DFT results

When ordered Mg0.2Cd0.8O (#87) is calculated with MACE-MPA-0 (machine-learned potential) (remark: without LO-TO splitting), the highest zone-center phonon is 405 cm-1.

We ran DFT-PBEsol on Fe2InSi (#123) (spins antiparallel between neighbouring (100) planes) and found that its volume is 13 Å³/atom.

When CaZnBiSb (#139) (biaxially strained by +1% in the (100) plane, cell otherwise fixed) is calculated with DFT-PBEsol, the density of states within about 0.2 eV of the Fermi level is 0.221 states/eV per atom, the energy relative to the unstrained cell is 1.362 meV/atom and the mean in-plane stress, positive in tension is 0.837 GPa.

When FeCoF6 (#148) is calculated with DFT-PBEsol (remark: without LO-TO splitting), the highest zone-center phonon is 537 cm-1.

We ran r²SCAN-L on Sr2MgO2I2 (#12) (remark: doubtful: it includes the strain energy of another functional's geometry) and found that its formation energy is -2.4 eV/atom.

We ran G0W0+BSE on S (P3221) and found that its binding energy of the lowest direct exciton is 0.772 eV, its energy of the lowest bright exciton is 3.233 eV and its refractive index at 589 nm with excitons is 2.492. When S (amorphous) is measured, the refractive index is 1.998 (at 589 nm, 298 K).

We ran DFT-r2SCAN on InAl2As2Sb (#8) (with the lattice vectors of InAl2P2Sb) and found that its bulk modulus is 84 GPa.

When γ-GaSe (#160) (+1% uniaxial deformation along [11-20]) is calculated with HLE17, the hole mass (harmonic mean over directions) is 0.453 m_e. As measured, GaSe (phase not stated) has a hole mass of 0.5 m_e (density-of-states, approximate value, p-type, Hall constant).

We ran MACE-MPA-0 (machine-learned potential) on Ag2ScAlSTe3 (#1) and found that its shear modulus (Hill average) is 10.00 GPa, its Young's modulus (Hill average) is 27.42 GPa, its Poisson's ratio (Hill average) is 0.371, its longitudinal speed of sound in a polycrystal is 3.196 km/s, its transverse speed of sound in a polycrystal is 1.447 km/s and its elastic Debye temperature is 155.4 K.

We ran DFT-HSE06 on AuTlCl4 (#12) (with the lattice vectors of AuTlBr4) and found that its computed band gap is 2.6 eV.

When Ce2PdIn8 (#123) (uniaxially strained by +3% along [100], zero transverse strain) is calculated with DFT-PBEsol, the mean distance to the nearest neighbour is 3.032 Å, the shortest distance from In to its first shell of neighbours is 2.769 Å and the longest distance from In to its first shell of neighbours is 3.340 Å.

We ran r²SCAN+D3(BJ) on As2Se3 (#12) (+2% uniaxial deformation along [010]) and found that its volume is 24 Å³/atom. Measurements on unstrained As2Se3 (C2/m) find a volume of 23.13 Å³/atom (diffraction).

When OsPt4Ni3 (I4/mmm) is calculated with DFT-PBEsol, the formation energy is 0.0 eV/atom.

We ran DFT-PBEsol on In3Ga3PSb5 (#25) and found that its extinction coefficient at 193 nm is 2.358.

When Sc3Ag2In (P4/mmm) is calculated with DFT-PBEsol, the density of states within about 0.2 eV of the Fermi level is 0.886 states/eV per atom, the shear modulus (Hill average) is 35.39 GPa, the Young's modulus (Hill average) is 93.32 GPa, the elastic constant C11 is 113.8 GPa, the elastic constant C12 is 66.58 GPa and the elastic constant C13 is 76.56 GPa.

We ran DFT-PBEsol on WAu5 (P-62m) and found that its formation energy is 0.3 eV/atom.

When tetragonal Mo2B (biaxial ε_∥ = -3%, (100) plane) is calculated with DFT-PBEsol, the volume is 12 Å³/atom. In the lab, unstrained Mo2B (I4/mcm) shows a volume of 12.15 Å³/atom (diffraction).

We ran BLYP on Ba2FeTaO6 (P4/mmm) (+1.6% biaxial strain in the (001) plane, other dimensions held) (remark: not the ground state) and found that its magnetic moment is 0.4 μB/atom.

We ran DFT-PBEsol on PbZn2Se2Te (#71) and found that its computed band gap is 0.0 eV.

When CaSnF6 (#225) is calculated with WC, the computed smallest direct gap is 5.489 eV.

We ran DFT-r2SCAN on WRu (#129) and found that its computed band gap is 0.0 eV. Measurements on WRu (phase not stated) find a band gap of 0 eV (a metal, no gap).

We ran DFT-r2SCAN on Mo2TaV3C4 (#164) and found that its volume is 11 Å³/atom.

When CaV4O10 (#25) (moments aligned ferromagnetically) is calculated with HLE17, the density of states within about 0.4 eV of the Fermi level is 0.185 states/eV per atom, the spin polarisation near the Fermi level is 99.61 % and the largest spin moment on one atom is 0.936 μB.

When Pb3SSe2 (P-3m1) (-0.75% biaxial strain in the (0001) plane) is calculated with DFT-PBEsol (remark: without LO-TO splitting), the highest zone-center phonon is 203 cm-1.